First-principles data

hybrid DFT (HSE06) predicts that SnSi2 (I-4m2) (+1% biaxial strain in the (001) plane) has a calculated E_g of 0.80 eV.
HSEsol+SOC gives InAg3Sr2 (Cm) (under 2 GPa pressure) a calculated E_g of 0.00 eV.
sX-LDA predicts that PbSnSe2 (P4/mmm) has a calculated E_g of 0.00 eV.
hybrid DFT (HSE06) gives Al2GaAs3 (P3m1) (+2% isotropic strain within the (10-10) plane) a calculated E_g of 1.73 eV.
MS0 predicts that 15R-zinc sulfide (uniaxial strain ∥ [1-100]: -4.5%) has a calculated E_g of 2.67 eV. When unstrained ZnS (sphalerite, F-43m) is measured, the band gap is 3.6 eV (at Γ).
DFT (r2SCAN) gives ordered chalcopyrite zinc tin phosphide (uniaxial strain ∥ [001]: +0.8%) a calculated E_g of 1.21 eV. In experiments on unstrained ZnSnP2 (chalcopyrite, I-42d), the band gap is 1.45 eV.
mBJ gives Ag2Ga2SeSTe2 (C2) (+1% biaxial strain in the (001) plane) a calculated E_g of 1.45 eV.
HSE06+D3(BJ) gives CdAl2S4 (R-3m) (on the lattice of MgAl2S4) a calculated E_g of 2.26 eV. When unstrained CdAl2S4 (I-4) is measured, the band gap is 3.82 eV (single crystal, 295 K, transmittance and reflectance).
hybrid DFT (HSE06) predicts that Ta2HfO4 (I4_1/amd) has a calculated E_g of 0.00 eV.
PBE0 gives RbKH2F4 (I422) (under 2 GPa pressure) a calculated E_g of 10.07 eV.
hybrid DFT (HSE06) gives ZnCsSbBr5Cl (P1) a calculated E_g of 3.77 eV.
r2SCAN0 predicts that Pb7S2Se2Te3 (C2/m) has a calculated E_g of 1.59 eV.
hybrid DFT (HSE06) predicts that GaAlN2 (P4/mmm) (-1.5% uniaxial strain along [100]) has a calculated E_g of 2.56 eV.
hybrid DFT (HSE06) gives Zn2STe (P-4m2) a calculated E_g of 1.93 eV. Measurements on ZnS0.5Te0.5 (alloy) find a band gap of 2.36 eV.
hybrid DFT (HSE06) predicts that ZnNaRbS2 (C2/c) has a calculated E_g of 3.41 eV.
DFT (LDA) predicts that MgS2 (Pa-3) (-2% isotropic strain within the (001) plane) has a calculated E_g of 2.19 eV.
PBEsol0 predicts that GaAlAsSb (R3m) (+4.5% shear strain between [11-20] and [0001]) has a calculated E_g of 1.07 eV.
HISS predicts that MgCd2Hg2Se5 (I-4m2) (-1.2% uniaxial strain along [110]) has a calculated E_g of 1.28 eV.
DFT (PBEsol) predicts that Al6P5As (P3m1) (under 0.5 GPa pressure) has a calculated E_g of 1.14 eV.
hybrid DFT (HSE06) predicts that SrZnP (C2/m) has a calculated E_g of 1.03 eV.
TM gives VTaSi (P4/nmm) a calculated E_g of 0.00 eV.
r2SCAN50 gives Ga2In4P3As3 (P3m1) (under 1 GPa pressure) a calculated E_g of 3.11 eV.
HSE06+D3 gives orthorhombic SiS2 (Ibam) a calculated E_g of 4.04 eV.
hybrid DFT (HSE06) gives Sc3IrIn2Al3 (P-62m) a calculated E_g of 0.00 eV.